Calculated properties

Ga₃Al₂As₃Sb₂ (space group R3m, no. 160) by PBEsol (remark: without LO-TO splitting) -> highest zone-center phonon 363 cm⁻¹
RuNi₂Si₆ (space group I4/mmm, no. 139) by PBE (remark: without LO-TO splitting) -> highest zone-center phonon 388 cm⁻¹
Na₂Se₃ (space group Cmc2₁, no. 36) by PET-MAD-S 1.6 (machine-learned potential) (remark: without LO-TO splitting) -> highest zone-center phonon 254 cm⁻¹
Mg3Cu5 (space group Amm2) by EAM (force field) (remark: without LO-TO splitting) -> highest zone-center phonon 338 cm⁻¹
Si₃Ge₂Sn (space group P3m1, no. 156) by PBE (remark: without LO-TO splitting) -> highest zone-center phonon 433 cm⁻¹
TiMoN₂ (space group P6̄m2, no. 187) by PBEsol (remark: without LO-TO splitting) -> highest zone-center phonon 606 cm⁻¹
RuZnB₄ (space group Pmm2, no. 25) by PBE (remark: without LO-TO splitting) -> highest zone-center phonon 821 cm⁻¹
β-InSe (space group P63/mmc) by PBE+D3(BJ) (remark: without LO-TO splitting) -> highest zone-center phonon 225 cm⁻¹; vs experimental value: highest zone-centre phonon 227 cm⁻¹ (micro-Raman at room temperature)
CoCuAl (space group I4mm) by MACE-MPA-0 (machine-learned potential) (remark: without LO-TO splitting) -> highest zone-center phonon 284 cm⁻¹
MgCd₂Zn₂Te₅ (space group R3m, no. 160) by PET-OMat-S+D3(BJ) (machine-learned potential) (remark: without LO-TO splitting) -> highest zone-center phonon 278 cm⁻¹
Ti₃CN₂ (space group Immm, no. 71) by PET-OMat-S (machine-learned potential) (remark: without LO-TO splitting) -> highest zone-center phonon 650 cm⁻¹
Fe₃CoPdNi (space group Cm, no. 8) by EAM (force field) (remark: without LO-TO splitting) -> highest zone-center phonon 268 cm⁻¹
HfSn2Se6 (space group C2/m) by MACE-MPA-0+D3(BJ) (machine-learned potential) (remark: without LO-TO splitting) -> highest zone-center phonon 206 cm⁻¹
NbMn (space group Cmmm) by PET-OMat-S (machine-learned potential) (remark: without LO-TO splitting) -> highest zone-center phonon 258 cm⁻¹
VMnSi₄ (space group C2/m, no. 12) by MACE-MPA-0 (machine-learned potential) (remark: without LO-TO splitting) -> highest zone-center phonon 375 cm⁻¹
ZnSiS3 (space group Cc) by PBEsol (remark: without LO-TO splitting) -> highest zone-center phonon 597 cm⁻¹